Calculated properties

AuSn2Sb2 (Aea2), +1% biaxial strain in the (001) plane by DFT-PBEsol → lattice constant a 6.633 Å, lattice constant b 12.19 Å, lattice constant c 6.337 Å, density 8.791 g/cm³, mean distance to the nearest neighbour 2.857 Å, shortest distance from Au to its first shell of neighbours 2.854 Å
ZrTiNbN₃ (Imm2, no. 44) by DFT-PBE → lattice constant a 3.121 Å, lattice constant b 4.433 Å, lattice constant c 9.434 Å, density 6.972 g/cm³, mean distance to the nearest neighbour 2.179 Å, shortest distance from N to its first shell of neighbours 2.130 Å
KAlCrO₄ (Imm2, no. 44) by PBE+U → lattice constant a 5.694 Å, lattice constant b 8.539 Å, lattice constant c 9.766 Å
Rb₂Bi₂Mn₂O₇ (P-3m1, no. 164) by PBE+U → lattice constant a 6.159 Å, lattice constant c 8.606 Å
GeSiO₄ (P6₃mc, no. 186) by DFT-r2SCAN → lattice constant a 5.420 Å, lattice constant c 8.842 Å, density 2.432 g/cm³, mean distance to the nearest neighbour 1.622 Å
alpha-Ti (P6₃/mmc, no. 194) by DFT-PBE → lattice constant a 2.933 Å, lattice constant c 4.643 Å, density 4.596 g/cm³, mean distance to the nearest neighbour 2.873 Å [measured: a = 2.95, c = 4.68 Å (hcp (α), 293 K, X-ray diffraction), density = 4.5 g/cm³ (298 K)]
FePd₂Pt (Pmmm, no. 47), -1.6% [010] uniaxial strain by DFT-PBEsol → lattice constant a 2.715 Å, lattice constant b 3.765 Å, lattice constant c 5.494 Å, density 13.71 g/cm³, mean distance to the nearest neighbour 2.668 Å, shortest distance from Pt to its first shell of neighbours 2.715 Å
CaPbTi₂O₆ (P4mm, no. 99), -0.75% [110] uniaxial strain by DFT-PBE → lattice constant a 5.361 Å, lattice constant c 4.678 Å, density 5.423 g/cm³, mean distance to the nearest neighbour 1.974 Å, shortest distance from Pb to its first shell of neighbours 2.485 Å, longest distance from Pb to its first shell of neighbours 2.797 Å
Hf₅TiN₆ (P4/mmm, no. 123) by DFT-PBEsol → lattice constant a 3.147 Å, lattice constant c 13.39 Å, density 12.83 g/cm³, mean distance to the nearest neighbour 2.194 Å
LiFeO₂ (P6₃mc, no. 186), biaxial ε_∥ = +0.75%, (0001) plane by DFT-PBE (remark: not the ground state) → lattice constant a 2.962 Å, lattice constant c 10.01 Å, density 4.138 g/cm³, mean distance to the nearest neighbour 2.072 Å, shortest distance from Fe to its first shell of neighbours 2.055 Å, longest distance from Fe to its first shell of neighbours 2.067 Å [measured: unstrained LiFeO2 (cubic, Fm-3m): density = 4.368 g/cm³ (single crystal)]
Bi₂Sb₂S₃Te₃ (Cm, no. 8), -0.75% [010] uniaxial strain by PBE+D3(BJ) → lattice constant a 19.46 Å, lattice constant b 4.110 Å, lattice constant c 7.182 Å, density 6.629 g/cm³, mean distance to the nearest neighbour 2.823 Å, shortest distance from Bi to its first shell of neighbours 2.738 Å
hematite (Fe₂O₃), biaxial ε_∥ = +4.5%, (0001) plane by DFT-r2SCAN → lattice constant a 5.268 Å, lattice constant c 13.17 Å, density 5.026 g/cm³, mean distance to the nearest neighbour 1.962 Å, shortest distance from O to its first shell of neighbours 1.962 Å, longest distance from O to its first shell of neighbours 1.962 Å [measured: unstrained Fe2O3 (hematite, R-3c): a = 5.035 Å (powder, natural sample, XRD Rietveld refinement), density = 5200 kg/m³ (293 K)]
Ta₄C₃ (R3m, no. 160) by DFT-PBE → lattice constant a 3.131 Å, lattice constant c 30.77 Å, density 14.49 g/cm³, mean distance to the nearest neighbour 2.202 Å
RuMo₄ (I4/mmm, no. 139), P = 3 GPa by DFT-PBE → lattice constant a 2.700 Å, lattice constant c 21.23 Å, density 10.41 g/cm³, mean distance to the nearest neighbour 2.700 Å, shortest distance from Ru to its first shell of neighbours 2.700 Å, longest distance from Ru to its first shell of neighbours 2.713 Å
TaNbCN (Pmm2), +1% uniaxial strain along [010] by DFT-r2SCAN → lattice constant a 2.862 Å, lattice constant b 3.037 Å, lattice constant c 5.167 Å, density 11.09 g/cm³, mean distance to the nearest neighbour 2.241 Å, shortest distance from Nb to its first shell of neighbours 2.237 Å
MgCoMn4O8 (F222) by PBE+U → lattice constant a 8.171 Å, lattice constant b 8.237 Å, lattice constant c 9.401 Å
Fe₉CoPtPd (Pm, no. 6), -0.8% [001] uniaxial strain by DFT-PBEsol → lattice constant a 5.008 Å, lattice constant b 4.044 Å, lattice constant c 7.087 Å, density 9.987 g/cm³, mean distance to the nearest neighbour 2.453 Å, shortest distance from Pd to its first shell of neighbours 2.470 Å
InGaN2 (P3m1), at 2 GPa by DFT-PBE → lattice constant a 3.376 Å, lattice constant c 5.531 Å, density 6.465 g/cm³, mean distance to the nearest neighbour 2.007 Å, shortest distance from In to its first shell of neighbours 2.113 Å, longest distance from In to its first shell of neighbours 2.182 Å
In₃AlAs₄ (R3m, no. 160) by DFT-PBEsol → lattice constant a 4.233 Å, lattice constant c 41.49 Å, density 5.192 g/cm³, mean distance to the nearest neighbour 2.564 Å
tetragonal Ta (P4₂/mnm, no. 136), -3% [001] uniaxial strain by DFT-PBEsol → lattice constant a 10.23 Å, lattice constant c 5.122 Å, density 16.82 g/cm³, mean distance to the nearest neighbour 2.694 Å, shortest distance from Ta to its first shell of neighbours 2.557 Å, longest distance from Ta to its first shell of neighbours 3.335 Å [measured: unstrained Ta (tetragonal beta-uranium type, P42/mnm): a = 10.194, c = 5.313 Å (X-ray diffraction); unstrained Ta (β, P42/mnm): density = 16.326 g/cm³]
ZrSiC2 (P63mc) by DFT-PBEsol → lattice constant a 3.286 Å, lattice constant c 11.24 Å, density 4.531 g/cm³, mean distance to the nearest neighbour 1.971 Å
TiCo₂PtSi₄ (Pm, no. 6), -2% [100] uniaxial strain by DFT-PBE → lattice constant a 5.398 Å, lattice constant b 3.316 Å, lattice constant c 6.104 Å, density 7.192 g/cm³, mean distance to the nearest neighbour 2.346 Å, shortest distance from Pt to its first shell of neighbours 2.432 Å
WTeMo₂O₁₂ (I4mm, no. 107), biaxial ε_∥ = +3%, (001) plane by DFT-PBE → lattice constant a 7.835 Å, lattice constant c 7.717 Å, density 4.875 g/cm³, mean distance to the nearest neighbour 1.893 Å, shortest distance from Te to its first shell of neighbours 1.936 Å, longest distance from Te to its first shell of neighbours 1.976 Å
W₂Se₃Te (P3m1, no. 156), P = 4 GPa by rev-vdW-DF2 → lattice constant a 3.314 Å, lattice constant c 12.78 Å, density 9.999 g/cm³, mean distance to the nearest neighbour 2.566 Å
elpasolite Cs2LiYCl6 (Fm-3m) by DFT-PBEsol → lattice constant a 10.35 Å, density 3.439 g/cm³, mean distance to the nearest neighbour 2.790 Å [measured: a = 10.479 Å (elpasolite (cubic K2NaAlF6 type), powder X-ray diffraction), density = 3.31 g/cm³]
RbNiBiF₆ (Imma, no. 74) by PBE+U → lattice constant a 7.765 Å, lattice constant b 8.302 Å, lattice constant c 10.79 Å
CaOsO3 (I4/mcm) by DFT-PBE → lattice constant a 5.612 Å, lattice constant c 7.650 Å, density 7.673 g/cm³, mean distance to the nearest neighbour 2.066 Å, shortest distance from Ca to its first shell of neighbours 2.376 Å, longest distance from Ca to its first shell of neighbours 2.376 Å
ZrTi2VSi4 (Pmmm), at 3 GPa by DFT-r2SCAN → lattice constant a 3.586 Å, lattice constant b 4.293 Å, lattice constant c 7.569 Å, density 4.991 g/cm³, mean distance to the nearest neighbour 2.570 Å, shortest distance from Si to its first shell of neighbours 2.525 Å
Mo₅W₃ (Im-3m, no. 229) by DFT-PBE → lattice constant a 6.334 Å, density 13.48 g/cm³, mean distance to the nearest neighbour 2.743 Å
SiGe (I-4m2, no. 119), +2% [110] uniaxial strain by DFT-PBEsol → lattice constant a 3.954 Å, lattice constant c 16.50 Å, density 3.890 g/cm³, mean distance to the nearest neighbour 2.398 Å, shortest distance from Si to its first shell of neighbours 2.378 Å, longest distance from Si to its first shell of neighbours 2.407 Å
InGa₃Se₄ (P3m1, no. 156) by r²SCAN+D3(BJ) → lattice constant a 3.816 Å, lattice constant c 16.25 Å, density 5.184 g/cm³, mean distance to the nearest neighbour 2.496 Å
Zn₂Cd₂SeTe₃ (R3m, no. 160), biaxial ε_∥ = -3.6%, (0001) plane by DFT-PBE → lattice constant a 4.291 Å, lattice constant c 44.79 Å, density 5.700 g/cm³, mean distance to the nearest neighbour 2.624 Å, shortest distance from Cd to its first shell of neighbours 2.664 Å, longest distance from Cd to its first shell of neighbours 2.850 Å